Simulation summary

Task: estimate the PET-OMAD-S (machine-learned potential) result for Cu3SbS4 [P-43m] (at the lattice parameters of Cu3AsS4) (remark: without LO-TO splitting).
Answer: highest optical phonon frequency at Γ 334 cm-1
In experiments on Cu3SbS4 (I-42m), the highest zone-centre phonon is 344 cm⁻¹ (film, Raman).

Task: estimate the r2SCAN+D3(BJ) result for α-N [Pa-3] (remark: without LO-TO splitting).
Answer: highest optical phonon frequency at Γ 2416 cm-1
When N (Pa-3) is measured, the highest zone-centre phonon is 2328 cm⁻¹ (Raman).

Task: estimate the MACE-MPA-0 (machine-learned potential) result for AgSn4 [Ccce] (remark: without LO-TO splitting).
Answer: highest optical phonon frequency at Γ 127 cm-1

Task: estimate the LAK result for SrCa2LiN [P4/mmm].
Answer: volume 27 Å³ per atom

Task: estimate the MACE-MPA-0 (machine-learned potential) result for ordered TiGa0.5Al0.5 [Fm-3m].
Answer: lowest zone-centre optic mode frequency (negative when imaginary) 154.0 cm-1

Task: estimate the MS0 result for Ti4Ru [R-3m].
Answer: volume 16 Å³ per atom

Task: estimate the PET-OMat-S (machine-learned potential) result for Al5N2As3 [Imm2].
Answer: lowest zone-centre optic mode frequency (negative when imaginary) 88.97 cm-1

Task: estimate the PBEsol result for wurtzite SiGe [P63mc].
Answer: volume 21 Å³ per atom

Task: estimate the r²SCAN result for ordered In0.5Ga0.5BN2 [Amm2] (+1.2% [010] uniaxial strain).
Answer: E(ε) − E(0) 1.282 meV per atom and longitudinal stress in uniaxial tension (+) or compression (−) 3.611 GPa

Q: What does rVV10 give for ScZn3GaSe6 [R3m]?
A: The lowest zone-centre optic mode frequency (negative when imaginary) is 24.01 cm-1.

Task: estimate the r2SCAN+rVV10 result for alpha-germanium monosulfide (+0.8% [001] uniaxial strain) (remark: without LO-TO splitting).
Answer: highest optical phonon frequency at Γ 339 cm-1

Q: What does MACE-MPA-0 (machine-learned potential) give for Cu2CdSiS2Te2 [C2]?
A: The Debye temperature from elastic constants is 230.6 K.

Task: estimate the HSE12s result for ZrAuAg2 [I-4m2].
Answer: DOS within ~0.2 eV of EF 0.537 states/eV per atom and Fermi-surface average of vF 4.877 10⁵ m/s

Q: What does r²SCAN give for Y6BiO12 [R-3]?
A: The lowest zone-centre optic mode frequency (negative when imaginary) is 126.3 cm-1.

Q: What does evGW0@r2SCAN give for MgB2GeN4 [I-42m]?
A: The computed energy gap is 4.7 eV.

Q: What does OFR2 give for SnPb3S8 [R-3] (remark: doubtful: the gap is so narrow that the bands may be inverted)?
A: The hole eff. mass (directional harmonic avg.) is 0.181 m_0.